## BiBaLi (10-10) in P-62m, 14.5 Å thin film
revTPSS results
computed direct gap Eg,dir: 0.541 eV

## PbBr2 in R-3m, sheet, number of layers: 5
DFT-HSE06 results
computed direct gap Eg,dir: 3.415 eV
measured: bulk PbBr2 (Pnma): band gap 4.23 eV (from exciton spectrum)

## SnTiS4 (110) in Imma, 10.2 Å thin film
rSCAN results
computed direct gap Eg,dir: 1.058 eV

## WAlGaO6 (100) in P-421m, 9.2 Å thin film
PBE0@PBE results
computed direct gap Eg,dir: 4.021 eV

## 2H-WTe2, sheet, number of layers: 2
DFT (LDA) results
computed direct gap Eg,dir: 1.050 eV

## BiSb3Se4Te2 in Pm, sheet, layer number N = 1
HSE06@PBE results
computed direct gap Eg,dir: 1.591 eV

## BiSbSe2Te in R3m, sheet, number of layers: 3
HSE06@PBE results
computed direct gap Eg,dir: 1.052 eV
measured: bulk BiSbSe2Te (tetradymite solid solution, R-3m): band gap 0.3 eV (77 K, scanning tunneling spectroscopy)

## Al2Si2O7 (001) in C2/c, 4.4 Å thin film
DFT-PBE results
computed direct gap Eg,dir: 3.734 eV

## Al2PSb (11-20) in P3m1, 18.4 Å thin film
DFT (LDA) results
computed direct gap Eg,dir: 0.756 eV

## AlGa2PAs2 (010) in Imm2, 17.8 Å thin film
HSE06@PBE results
computed direct gap Eg,dir: 2.123 eV

## cubic BaCl2 in Fm-3m, (111) surface, 17.1 Å film
PBE0@PBE results
computed direct gap Eg,dir: 7.487 eV

## Al6SbAs5 (10-10) in P31m, 12.2 Å thin film
DFT-PBEsol results
computed direct gap Eg,dir: 1.404 eV

## CdHgSSe in R3m, (11-20) surface, 6.5 Å film
PBE+D3 results
computed direct gap Eg,dir: 1.177 eV

## WS2 in P63/mmc, sheet, layer number N = 1
rVV10 results
computed direct gap Eg,dir: 1.944 eV
measured: WS2 (P63/mmc): smallest direct gap 1.97 eV (roughly, as the A exciton's energy, at an unstated temperature, by spectroscopic ellipsometry, on exfoliated multilayer flakes)

## 1T-HfS2 in P-3m1, sheet, number of layers: 2
DFT (LDA) results
computed direct gap Eg,dir: 1.838 eV

## alpha-Sn (111), film thickness: 3.8 Å, termination: H
PBEsol+D3 results
computed direct gap Eg,dir: 0.709 eV
measured: bulk Sn (α (gray tin), Fd-3m): band gap 0.0 eV (zero-gap)